According to r2SCAN, GdPdSn [P-62m] (on the lattice of GdPdAl) has a density of states within about 0.2 eV of the Fermi level of 0.421 states/eV per atom, a spin polarisation near the Fermi level of 7.05 %, a shear modulus (Hill average) of 52.41 GPa, a Young's modulus (Hill average) of 140.6 GPa, an elastic constant C11 of 225.4 GPa and an elastic constant C12 of 100.4 GPa.
According to HSE06+BSE, SbTlF6 [R-3] has a binding energy of the lowest direct exciton of 2.077 eV, an energy of the lowest bright exciton of 3.951 eV and a refractive index at 589 nm with excitons of 1.704.
At the r2SCAN+D3(BJ) level, C$_{42}$H$_{24}$N$_{16}$Te$_{2}$ [P$\bar{1}$, No. 2] shows a formation energy of 0.16 eV/atom.
According to MACE-MPA-0 (machine-learned potential), Au$_{2}$Ti$_{2}$C [R$\bar{3}$m, No. 166] has a bulk modulus of 121 GPa.
At the PET-OMat-S (machine-learned potential) level, HfTiGe2O8 [Imm2] (+1.5% biaxial strain in the (001) plane) shows an energy relative to the unstrained cell of 4.554 meV/atom and a mean in-plane stress, positive in tension of 4.393 GPa.
At the GAM level, Ba2CuO3 [Immm] (+3.6% biaxial strain in the (001) plane) shows a reflectance at 589 nm of 11.60 %, a refractive index at 589 nm of 2.002, an extinction coefficient at 589 nm of 0.214, a refractive index at 193 nm of 2.122 and an extinction coefficient at 193 nm of 0.894.
At the r2SCAN level, Co$_{2}$TiZr$_{2}$Si$_{3}$ [Cmc2$_{1}$, No. 36] shows a formation energy of -0.81 eV/atom.
According to HISS, C18H12N6NiS4 [P-1] (at 4 GPa) has a calculated band gap of 2.18 eV.
According to LDA+SOC, Co2PtPd [P4/mmm] (spins ferromagnetic) has a density of states within about 0.4 eV of the Fermi level of 1.310 states/eV per atom, a largest spin moment on one atom of 1.819 μB and a largest orbital moment on one atom, in size of 0.108 μB.
According to WC, Ti3MoAl2 [P-3m1] has a density of states within about 0.2 eV of the Fermi level of 0.461 states/eV per atom.
According to r2SCAN, Cu$_{9}$ScY$_{2}$ [R$\bar{3}$m, No. 166] has a density of states within about 0.4 eV of the Fermi level of 0.616 states/eV per atom.
At the mBJ level, Zn$_{2}$CaO$_{3}$ [Immm, No. 71] shows a calculated band gap of 3.03 eV.
At the PBEsol level, SnPd$_{2}$S$_{6}$ [C2/m, No. 12] (fixed Pd$_{2}$GeS$_{6}$ cell) shows an electron effective mass of 0.62 m_e.
According to MACE-MPA-0 (machine-learned potential), Cu$_{4}$CoNb [F$\bar{4}$3m, No. 216] has a bulk modulus of 176 GPa.
According to r2SCAN, triclinic silver dimolybdate (+2% biaxial strain parallel to (100), zero out-of-plane strain) has a calculated band gap of 1.91 eV. Measurements on unstrained Ag2Mo2O7 (P-1) find a band gap of 2.63 eV (diffuse reflectance).
According to TPSS, CsCl-type rhodium aluminide (biaxially strained by -1% in the (110) plane) has a volume of 13.2 Å³/atom.